{"formula": "PbSi₄Ge₅", "sg": "I4̄m2, #119", "case": "(100) surface plane, 6.1 Å film", "xc": "AM05", "calculated VBM–CBM gap [eV]": 0.0}
{"formula": "InGaAs₂", "sg": "P3m1, #156", "case": "(112̄0) surface plane, 8.4 Å film", "experiment": "Ga0.5In0.5As (alloy): band gap = 0.8 eV (polycrystal, 100 K, direct, n = 5e16 to 2.5e18 cm-3, photoconductivity)", "xc": "HSE06+D3(BJ)", "calculated VBM–CBM gap [eV]": 1.7}
{"formula": "β-Ge3N4", "sg": "P63/m", "xc": "DFT (LDA)", "calculated max. energy gap near E_F [eV]": 2.030, "calculated energy gap between occupied and unoccupied states [eV]": 2.030}
{"formula": "Co3Cu", "sg": "I4/mmm", "case": "(100) surface, 7.0 Å film", "xc": "DFT-PBEsol", "mean NN distance [Å]": 2.390, "vertical distance between the film's topmost and bottommost nuclei [Å]": 5.352, "minimum interatomic distance [Å]": 2.362}
{"formula": "Sb₄AsTe₄Br", "case": "neutral vacant Te site (site 2 of 4) in a sheet, 20-atom cell", "xc": "DFT-PBE", "remark": "doubtful", "ionization energy [eV]": 5.1}
{"formula": "Mn3Sn", "sg": "P63/mmc", "case": "(0001) surface, 4.2 Å film", "xc": "DFT (LDA)", "average DOS within approximately ±0.2 eV of the Fermi level [states/eV per atom]": 1.222, "spin polarization P close to the Fermi level [%]": -33.52, "highest spin moment of any atom [μ_B]": 3.383}
{"formula": "marcasite-type CuSe₂", "case": "(100) surface plane, 12.7 Å film", "xc": "DFT-PBEsol", "remark": "doubtful: it includes the strain energy of another functional's geometry", "γ_surf [J m⁻²]": 0.5}
{"formula": "Nb₂W₃", "sg": "Fmmm, #69", "case": "neutral vacant W site (8-fold site), 35-atom cell", "xc": "DFT-r2SCAN", "average displacement of first-nearest-neighbor atoms away from the defect site [Å]": -0.044, "maximum host-atom displacement Δr_max [Å]": 0.072}
{"formula": "fcc Ti", "experiment": "Ti (P63/mmc): volume = 17.66 Å³/atom (diffraction)", "xc": "DFT-PBEsol", "average volume per atom [Å3/atom]": 17}
{"formula": "NaZnP", "sg": "P4/nmm, #129", "case": "(100) surface plane, 12.0 Å film", "xc": "PBE+D3", "ionization energy [eV]": 3.5}
{"formula": "SnCSi₂₂", "sg": "P1, #1", "xc": "DFT (LDA)", "remark": "doubtful: it relaxed to a cell whose proportions differ from the given one's by over 8%", "electron effective mass [m_e]": 0.28}
{"formula": "Sn₂NBr", "sg": "Pmn2₁, #31", "case": "sheet, 1 layer", "xc": "PBE+D3(BJ)", "E_form [eV/atom]": -0.2}
{"formula": "Ag", "sg": "R3̄m, #166", "experiment": "Ag (Fm-3m): volume = 17.06 Å³/atom (diffraction)", "xc": "DFT-r2SCAN", "average volume per atom [Å3/atom]": 17}
{"formula": "Al7PAs6", "sg": "R3m", "case": "neutral Al-on-As antisite (site 4 of 6), 56-atom cell", "xc": "PBE0", "highest spin moment of any atom [μ_B]": 0.193}
{"formula": "CuSe", "sg": "F4̄3m, #216", "case": "(110) surface plane, 7.6 Å film", "xc": "DFT-r2SCAN", "average DOS within approximately ±0.2 eV of the Fermi level [states/eV per atom]": 0.791}
{"formula": "AgInGe2O6", "sg": "R-3", "case": "(11-20) surface, 5.2 Å film", "xc": "HSE06@PBE", "electron affinity χ [eV]": 4.5}
{"formula": "PtNiSi₂", "sg": "Pmn2₁, #31", "case": "(100) surface plane, 5.3 Å film", "xc": "DFT-PBEsol", "remark": "doubtful: it includes the strain energy of another functional's geometry", "γ_surf [J m⁻²]": 1.9}
{"formula": "TaWSe₄", "case": "Sb-for-W substitution in a sheet, 25% Sb", "xc": "DFT-PBE", "thickness between the outermost atoms [Å]": 3.439, "average distance from the impurity site to the 6 nearest atoms [Å]": 2.792, "relative variation of the area per atom [%]": 3.872}
{"formula": "AlSb", "sg": "F-43m", "case": "neutral Al-on-Sb antisite, 32-atom cell", "xc": "vdW-DF", "remark": "doubtful", "net spin magnetic moment per cell [μ_B]": 0.232, "highest spin moment of any atom [μ_B]": 0.046}
{"formula": "Hf₃Nb₅N₈", "sg": "Pmm2, #25", "case": "neutral vacant N site (site 3 of 4), 32-atom cell", "xc": "DFT-PBEsol", "average DOS within approximately ±0.4 eV of the Fermi level [states/eV per atom]": 0.335}
{"formula": "Ba₃B₆Sn₂O₁₆", "sg": "P1̄, #2", "xc": "DFT-PBE", "electron effective mass [m_e]": 0.74}
{"formula": "Sn3GeS4Se4", "sg": "P3m1", "xc": "PBE+D3(BJ)", "B_0 [GPa]": 36}
{"formula": "B2 FeRh", "case": "(110) surface plane, 8.4 Å film", "xc": "DFT-PBEsol", "remark": "doubtful", "average DOS within approximately ±0.2 eV of the Fermi level [states/eV per atom]": 0.882}
{"formula": "TaTiRu₂", "sg": "P4/mmm, #123", "case": "(110) surface plane, 8.7 Å film", "xc": "PET-OMat-S (machine-learned potential)", "γ_surf [J m⁻²]": 2.2}
{"formula": "AlInN2", "sg": "P-4m2", "xc": "PBEsol+D3", "polycrystalline transverse sound velocity [km/s]": 3.572, "θ_D from elastic constants [K]": 508.8}
{"formula": "Ni₆In₂BiSb", "sg": "Pmm2, #25", "xc": "DFT-PBE", "E_form [eV/atom]": 0.1}
{"formula": "Ta₂AsP", "sg": "Imm2, #44", "case": "(010) surface plane, 6.8 Å film", "xc": "DFT (LDA)", "remark": "doubtful: it includes the strain energy of another functional's geometry", "γ_surf [J m⁻²]": 2.8}
{"formula": "InGaAsSb", "sg": "R3m", "case": "(11-20) surface, 8.5 Å film", "xc": "DFT (LDA)", "γ_surf [J m⁻²]": 0.5}
{"formula": "YScInN₃", "sg": "I4mm, #107", "case": "(110) surface plane, 7.0 Å film", "xc": "DFT-HSE06", "electron affinity χ [eV]": 2.5}
{"formula": "shandite Co₃InSnS₂", "case": "Bi-for-Sn substitution, 1 in 4", "xc": "DFT-PBE", "lattice parameter along the a axis [Å]": 5.338, "cell parameter along the c axis [Å]": 13.59, "average distance from the impurity site to the 6 nearest atoms [Å]": 2.719, "per-atom volume change ΔV/V_0 [%]": 0.947}
{"formula": "BaCP₂", "sg": "R3̄m, #166", "case": "(101̄0) surface plane, 9.0 Å film", "xc": "DFT-PBEsol", "γ_surf [J m⁻²]": 0.0}
{"formula": "Li₃AsO₄", "sg": "Pmn2₁, #31", "case": "neutral vacant O site (site 3 of 3), 32-atom cell, from the pure elements", "xc": "DFT-r2SCAN", "ΔE_f [eV]": 3.4}